Simulation summary

formula, symmetry, case, theory, remark, theoretical smallest valence-to-conduction band gap at the same k-point [eV], measured
In3AlN4, "Pm, no. 6", -, GW (G0W0 from PBE), -, 0.924, -
WCrO6, -, "2D slab, constrained to the WMoO6 lattice", HSE06 hybrid DFT, doubtful, 2.385, -
InAl2As3, "Cm, no. 8", -, r2SCAN meta-GGA, -, 1.664, -
AsF5, "I4/m, no. 87", -, PBE+D3(BJ), doubtful, 3.775, -
Zr2SnHfO8, "I-42m, no. 121", constrained to the Zr2SnGeO8 lattice, PBEsol+U, -, 3.783, -
ZrO2, P42/nmc, -, HSE06@PBE, -, 6.191, "ZrO2 (tetragonal, P42/nmc): smallest direct gap = 5.87 eV (film, nanostructure, 5 nm layers in Al2O3 nanolaminate, Al2O3 absorption subtracted, optical transmission and reflection)"
InGaAlN3, "Imm2, no. 44", -, DFT (PBE), -, 1.132, -
Mg6SnZnSe8, C2/m, -, PBE+D3(BJ), -, 1.402, -
orthorhombic tridymite (SiO2), C2221, +3% uniaxial strain along [010], GLLB-SC, -, 9.949, "unstrained SiO2 (P42/mnm): optical gap = 8.75 eV (single crystal, 290 K, optical absorption threshold)"
PtPdSe2S2, "P2_1, no. 4", -1.5% axial strain in the [100] direction, rev-vdW-DF2, -, 0.792, -
HfO2, "P4_2/nmc, no. 137", +0.8% (001) biaxial strain, PBE0@PBE, -, 7.255, "unstrained HfO2 (monoclinic, P21/c): smallest direct gap = 5.61 eV (powder, 300 K, diffuse reflectance)"
RbH, "Fm-3m, no. 225", constrained to the CsH lattice, rSCAN, -, 3.246, "unstrained RbH (Fm-3m): band gap = 4.91 eV (powder, optical transmission)"